Computed values

When Al2GaP2As in I-4m2 (+4.5% biaxial strain in the (001) plane) is calculated with DFT (r2SCAN), the theoretical E_g (direct) is 1.339 eV.

When KHSe in R3m is calculated with RPA@r²SCAN (remark: doubtful: it includes the strain energy of another functional's geometry), the formation energy per atom is -0.82 eV per atom. Experiment gives KHSe (R-3m) a formation enthalpy of -35.9 kcal/mol (298 K).

When Bi2GaAu3 in I4/mmm is calculated with r²SCAN+SOC, the density of states within about 0.2 eV of the Fermi energy is 0.428 states/eV per atom.

When SrGe2Se3 in P-3m1 is calculated with DFT (LDA), the bulk modulus B_0 is 62 GPa.

We ran DFT (r2SCAN) on CuAl2-type NiTa2 in I4/mcm (+1% biaxial strain in the (100) plane) and found that its wavenumber of the lowest-lying optical phonon at the Brillouin zone centre (negative if imaginary) is 80.02 cm^-1.

We ran MACE-MPA-0 (machine-learned potential) on FeCrW2 in Fm-3m and found that its VRH shear modulus G is 96.77 GPa, its Hill Young's modulus E_H is 261.0 GPa, its C11 is 389.2 GPa, its C12 is 236.8 GPa, its C44 is 113.5 GPa and its Poisson's ratio (Voigt–Reuss–Hill average) is 0.349.

We ran BLYP on chalcopyrite magnesium silicon diphosphide in I-42d (+2% uniaxial strain along [110]) and found that its theoretical E_g (direct) is 1.651 eV. When unstrained MgSiP2 (I-42d) is measured, the band gap is 2.2 eV.

We ran r²SCAN+rVV10 on ScMnCo4 in F-43m and found that its density of states within about 0.4 eV of the Fermi energy is 0.795 states/eV per atom, its spin polarization near the Fermi level is -64.21 % and its highest spin magnetic moment among all atomic sites is 3.848 μB.

When CuCNSe in P63mc (on the lattice of CuCNS) is calculated with DFT (PBEsol) (remark: without LO-TO splitting), the highest optical phonon frequency at Γ is 2252 cm^-1.

When Ir2Ru4WTa in C2/m is calculated with rVV10, the density of states within about 0.2 eV of the Fermi energy is 0.874 states/eV per atom.

We ran DFT (r2SCAN) on ordered ZnGa1.5Al0.5O4 in R-3m (+3% biaxial strain in the (0001) plane, other dimensions held) and found that its average in-plane stress (σ_xx + σ_yy)/2 (tensile > 0) is 12.82 GPa.

We ran WC on CaFI in P4/nmm and found that its m_h* (harmonic average over directions) is 0.853 mₑ.

We ran r²SCAN+D3(BJ)-ATM on BaNbBiO6 in P312 and found that its wavenumber of the lowest-lying optical phonon at the Brillouin zone centre (negative if imaginary) is 47.89 cm^-1, its mean high-frequency relative permittivity is 4.351 and its n_avg (long-wavelength limit, mean over directions) is 2.086.

When Lu3C in Immm (on the lattice of Y3C) is calculated with DFT (r2SCAN), the density of states within about 0.2 eV of the Fermi energy is 1.154 states/eV per atom and the Fermi velocity averaged over the Fermi surface is 1.873 10⁵ m/s.

When ScAlGe2O7 in C2 is calculated with r²SCANh, the theoretical E_g (direct) is 5.759 eV.

When Hg3ZnS2Te2 in Pmm2 (+2.4% biaxial strain in the (001) plane) is calculated with Stillinger-Weber (force field) (remark: without LO-TO splitting), the highest optical phonon frequency at Γ is 396 cm^-1.

We ran HSEsol on AlPtRhMg in F-43m and found that its theoretical band gap E_g is 0.00 eV.

We ran MACE-MPA-0 (machine-learned potential) on Al2Pt4TiSc in P4/mmm (remark: doubtful: it relaxed to a cell whose proportions differ from the given one's by over 8%; without LO-TO splitting) and found that its highest optical phonon frequency at Γ is 299 cm^-1.

When Al4Co5MnFe2 in I4/mmm is calculated with BLYP, the density of states within about 0.4 eV of the Fermi energy is 0.711 states/eV per atom, the spin polarization near the Fermi level is -42.78 % and the highest spin magnetic moment among all atomic sites is 2.750 μB.

We ran BEEF-vdW on Ru3Ta2La in P4/mmm and found that its density of states within about 0.4 eV of the Fermi energy is 0.650 states/eV per atom.

We ran PET-OMAD-S (machine-learned potential) on HgBe3S4 in P-43m and found that its speed of sound (shear waves, polycrystal) is 3.047 km/s and its Θ_D (elastic) is 396.7 K.

When TiAs2O6F2 in P-3 is calculated with SevenNet-0+D3(BJ) (machine-learned potential) (remark: without LO-TO splitting), the highest optical phonon frequency at Γ is 895 cm^-1.

We ran DFT (r2SCAN) on hexagonal digallium trisulfide (remark: doubtful: two programs disagree under PBEsol) and found that its avg. NN distance r_NN is 2.247 Å and its minimum first-shell distance around Ga is 2.202 Å.

We ran PBEsol+SOC on Ga2NiRh3 in Cmmm and found that its density of states within about 0.2 eV of the Fermi energy is 0.905 states/eV per atom, its highest spin magnetic moment among all atomic sites is 0.498 μB and its magnitude of the largest atomic orbital magnetic moment is 0.051 μB.

When Fe3MnCo4 in Im-3m is calculated with DFT (PBEsol) (remark: doubtful), the excess enthalpy over a mechanical mixture of Pm-3m CoFe and Pm-3m CoMn is -8.144 meV atom⁻¹.

When IrAlF6 in R-3 is calculated with PET-OMAD-S (machine-learned potential), the bulk modulus B_0 is 41 GPa.

We ran DFT (r2SCAN) on AgY2O2 in I4/mmm and found that its volume is 18.2 Å3/atom.

When FeMnF6 in R-3 is calculated with hybrid DFT (HSE06) (remark: not the ground state), the highest spin magnetic moment among all atomic sites is 4.379 μB.

We ran DFT (LDA) on HfTe in I41md and found that its volume is 22.2 Å3/atom.

When Al6P3SbAs2 in Cm is calculated with PBEsol+D3(BJ) (remark: doubtful: it includes the strain energy of another functional's geometry), the formation energy per atom is -0.34 eV per atom.

We ran DFT (PBEsol) on ordered Hf0.5Zr0.5O2 in P-4m2 and found that its wavenumber of the lowest-lying optical phonon at the Brillouin zone centre (negative if imaginary) is 98.34 cm^-1 and its κ_L,c(300 K) is 3.368 W/mK.

When indium(II) oxide (InO) in I4/mmm (-1% biaxial strain in the (001) plane) is calculated with LDA (VWN), the theoretical band gap E_g is 0.56 eV.